DFT results

According to r²SCAN, Ta3Ga2Si4 (Fddd) has a net magnetic moment of 0.00 μB/atom. According to HSE06, holmium digallide (No. 191) has a volume of 20.6 Å³/atom. Measurements on it find a volume of 20.51 Å³/atom (diffraction). At the r²SCAN level, CaLi4O (No. 139) shows a net magnetic moment of 0.00 μB/atom. According to r²SCAN, a neutral Zn vacancy in Ta4PtZn2 (I4/mmm) has a change of the net moment by a vacancy of 0.00 μB. According to r2SCAN+U, Ca3BeV12O32 (P1) has a bulk modulus of 59 GPa. According to r2SCAN+rVV10, Mg2SiS4 (No. 227) has a volume of 18.6 Å³/atom. According to r²SCAN, YKCs2H6 (No. 4) has a shear modulus of 9 GPa and a Young's modulus of 23 GPa. According to HSE06, Fe12ZnSr12Ba5N24 (No. 1) has a calculated least direct gap of 1.81 eV. At the r2SCAN+rVV10 level, Lu3MgAs3Te (P-3m1) shows a formation energy of -1.37 eV/atom. At the r²SCAN level, FeSn22SbO48 (Cmm2) shows a bulk modulus of 206 GPa. According to r²SCAN, tetragonal zinc diphosphide has a shear modulus of 47 GPa and a Young's modulus of 118 GPa. Experiment gives it a shear modulus of 39.3 GPa (single crystal, ultrasonic velocities). According to r²SCAN, the (110) surface of YSc2CdN (P4/mmm) has a surface energy of 1.53 J/m2. At the r²SCAN level, the (031) surface of K6SeS2 (Immm) shows a surface energy of 0.20 J/m2. At the HSE06 level, Li2SiS3 (No. 36) shows a calculated least direct gap of 4.35 eV. According to r2SCAN+rVV10, Li5GaAs2S (I-4m2) has a bulk modulus of 46 GPa. According to r2SCAN+rVV10, MgCs4S3 (No. 2) has a volume of 34.2 Å³/atom.